VRh in Pmma, cell parameters taken from CrRh
functional: SevenNet-l3i5 (machine-learned potential)
remark: without LO-TO splitting
top zone-centre optical mode: 252 cm-1

MgPdO3 in P6322
functional: PBEsol
remark: without LO-TO splitting
top zone-centre optical mode: 609 cm-1

PdIrGe in P4/nmm
functional: SevenNet-0 (machine-learned potential)
remark: without LO-TO splitting
top zone-centre optical mode: 243 cm-1

Cd₂NH in R3̄m
functional: LDA
remark: without LO-TO splitting
top zone-centre optical mode: 567 cm-1

ordered Ga₀.₂Al₀.₈N in Immm, uniaxially strained by +1.5% along [010]
functional: PBEsol
remark: without LO-TO splitting
top zone-centre optical mode: 775 cm-1

MgPt5 in Cmmm
functional: r2SCAN
remark: without LO-TO splitting
top zone-centre optical mode: 289 cm-1

orthorhombic Ga₂Se₃ in Imm2
functional: r2SCAN
remark: without LO-TO splitting
top zone-centre optical mode: 281 cm-1

δ′-NbN, +1.5% strain along [11̄00], no Poisson relaxation
functional: PBEsol
remark: without LO-TO splitting
top zone-centre optical mode: 648 cm-1

Hf₂Ti₂O in P4/mmm, cell parameters taken from Hf₂Zr₂O
functional: MACE-MPA-0 (machine-learned potential)
remark: without LO-TO splitting
top zone-centre optical mode: 355 cm-1

ordered In₀.₂₅Ga₀.₇₅P₀.₅Sb₀.₅ in Pm, -4.5% strain along [100], no Poisson relaxation
functional: HSE06
remark: without LO-TO splitting
top zone-centre optical mode: 369 cm-1

SrZrAs2O8 in C2/m, at 12 GPa
functional: PBEsol
remark: without LO-TO splitting
top zone-centre optical mode: 935 cm-1

CdSn₂Se₂Te in P3m1, +3% equibiaxial strain in (0001)
functional: PBEsol
remark: without LO-TO splitting
top zone-centre optical mode: 140 cm-1

ordered Ga₀.₅Al₀.₅P₀.₂₅Sb₀.₇₅ in R3m
functional: PET-MAD-S 1.6 (machine-learned potential)
remark: without LO-TO splitting
top zone-centre optical mode: 419 cm-1

Ba₂CoGa in R3m, +1% strain along [112̄0], no Poisson relaxation
functional: r2SCAN
remark: without LO-TO splitting
top zone-centre optical mode: 181 cm-1

cinnabar-type CdTe, uniaxially strained by -0.5% along [11̄00]
functional: PET-MAD-S 1.6+D3(BJ) (machine-learned potential)
remark: without LO-TO splitting
top zone-centre optical mode: 166 cm-1
observed: unstrained CdTe (F-43m): highest zone-centre phonon = 141 cm⁻¹ (Raman scattering)

CdPbSe₂ in Pmc2₁
functional: LDA
remark: without LO-TO splitting
top zone-centre optical mode: 204 cm-1

Ta2CuRuNi2Ga2 in C222
functional: HISS
remark: without LO-TO splitting
top zone-centre optical mode: 253 cm-1

zincblende Si₀.₅Ge₀.₅, uniaxially strained by +3.6% along [001]
functional: Tersoff (force field)
remark: without LO-TO splitting
top zone-centre optical mode: 443 cm-1
observed: Si0.5Ge0.5 (diamond-type random alloy, Fd-3m): highest zone-centre phonon = 490 cm⁻¹ (film, 300 K, Raman scattering)

NiCu₄ in I4/m
functional: HSE06
remark: without LO-TO splitting
top zone-centre optical mode: 230 cm-1

SrSnWO₆ in P312
functional: r2SCAN
remark: without LO-TO splitting
top zone-centre optical mode: 782 cm-1

KCdSbCl₆ in P312, -3% biaxial (0001) strain at constant perpendicular cell length
functional: r2SCAN
remark: without LO-TO splitting
top zone-centre optical mode: 259 cm-1

ordered InAl₀.₅Ga₀.₅BN₃ in P1
functional: r2SCAN
remark: without LO-TO splitting
top zone-centre optical mode: 1285 cm-1

Ba2HfZrO6 in Fm-3m, -3% biaxial strain in the (001) plane
functional: PBEsol
remark: without LO-TO splitting
top zone-centre optical mode: 893 cm-1

FeAl in Imma, at 4 GPa
functional: PBEsol
remark: without LO-TO splitting
top zone-centre optical mode: 421 cm-1

ordered La₃CuSi₀.₅Ge₀.₅Se₇ in P3, uniaxially strained by -2.4% along [11̄00]
functional: PBEsol
remark: without LO-TO splitting
top zone-centre optical mode: 425 cm-1

Be2MgHgSe4 in I-4
functional: PBEsol
remark: without LO-TO splitting
top zone-centre optical mode: 508 cm-1

PbRhF₆ in R3̄
functional: r2SCAN
remark: without LO-TO splitting
top zone-centre optical mode: 553 cm-1

AgBiF₄ in I4₁/amd
functional: PBEsol+D3
remark: without LO-TO splitting
top zone-centre optical mode: 424 cm-1

CuAgCdSnSe₄ in I4̄
functional: PET-OMat-S (machine-learned potential)
remark: without LO-TO splitting
top zone-centre optical mode: 209 cm-1

KBa2TlI6 in R3
functional: PBEsol
remark: without LO-TO splitting
top zone-centre optical mode: 104 cm-1

Ti₂GeO in R3m
functional: r2SCAN
remark: without LO-TO splitting
top zone-centre optical mode: 477 cm-1

CsVBr₆ in C2/m
functional: r2SCAN
remark: without LO-TO splitting
top zone-centre optical mode: 228 cm-1